NiAs-type AuSn (under uniaxial strain of +3% in the [1-100] direction, other dimensions fixed) was studied in r2SCAN, where its lowest optical phonon frequency at Γ (imaginary shown as negative) equals 41.79 cm^-1.
Cs₂AcLaSe₂S₂ (space group P2/m, no. 10) was studied in PET-MAD-S 1.6 (machine-learned potential), where its Voigt–Reuss–Hill shear modulus equals 21.19 GPa, its Young's modulus E in the Hill approximation equals 52.59 GPa, its highest Gamma-point phonon wavenumber of the calculated cell equals 218.5 cm^-1, its ΔE_mix vs. P2/m Cs₂AcLaS₄ and P2/m Cs₂AcLaSe₄ equals 14.59 meV/atom, its νH equals 0.241 and its aggregate compressional wave velocity VP equals 3.518 km s⁻¹.
Cu₃Co₄Ge₂ (space group P-3m1, no. 164) was studied in PET-OMat-S (machine-learned potential), where its stiffness matrix element C44 equals 50.49 GPa, its νH equals 0.358, its aggregate compressional wave velocity VP equals 5.128 km s⁻¹, its polycrystalline transverse sound velocity equals 2.408 km s⁻¹ and its Debye temperature from elastic constants equals 356.2 K.
antiperovskite Ca3SnO (space group Pm-3m) was studied in PET-OMat-S+D3(BJ) (machine-learned potential), where its lowest optical phonon frequency at Γ (imaginary shown as negative) equals 118.4 cm^-1.
Within PET-OMAD-S (machine-learned potential), HT-TiPtGe is found to have a compression modulus of 175 GPa.
Cu₂Ga₂SeTe₃ (space group C2, no. 5) (-3.6% biaxial strain in (001), no Poisson relaxation) was studied in HSE06, where its calculated Eg (direct) equals 1.546 eV, its strain energy per atom equals 29.30 meV/atom and its ⟨σ∥⟩ (tension positive) equals -5.403 GPa.
InAlS₂ (space group I2₁2₁2₁, no. 24) was studied in PET-OMAD-S (machine-learned potential), where its formation energy equals -0.66 eV per atom.
CaZnSn (space group P6₃mc, no. 186) (at a pressure of 1.5 GPa) was studied in PET-MAD-S 1.6 (machine-learned potential) (remark: without LO-TO splitting), where its maximum zone-center phonon frequency (no LO-TO splitting) equals 228 cm^-1.
Within r2SCAN+D4, Sr₂Ag₂PSb (space group Amm2, no. 38) is found to have a volume per atom of 25.7 Å3/atom.
Within WC, Cu₂ZnSnSe₃Te (space group Cm, no. 8) is found to have a calculated energy gap of 0.00 eV.
CdZn₃Se₄ (space group R3m, no. 160) (+2.4% isotropic strain within the (11-20) plane) was studied in HSE06, where its calculated energy gap equals 1.59 eV. Experiment gives CdZn3Se4 (alloy, F-43m) a band gap of 2.46 eV (film, 15 K, photoluminescence).
Within HSE06, AuPbCl₃ (space group Pm, no. 6) (lattice fixed to that of AgPbCl₃) is found to have a calculated energy gap of 4.30 eV.
Within LDA, MgZnGeSiP₄ (space group I-4, no. 82) is found to have a volume per atom of 19.8 Å3/atom.
Within r2SCAN+D3(BJ)-ATM, Tl₆Si₅ (space group R-3c, no. 167) is found to have a volume per atom of 25.4 Å3/atom.
Within r2SCAN, TiZnGe (space group P-6m2, no. 187) is found to have a ρ0λ within the basal plane of 16.60 10⁻¹⁶ Ω m² and an out-of-plane (c-axis) ρλ product of 7.921 10⁻¹⁶ Ω m².
Within HISS, LiMgPdSn (space group F-43m) is found to have a volume per atom of 16.8 Å3/atom. In the lab, LiMgPdSn (F-43m) shows a volume of 16.54 Å³/atom (diffraction).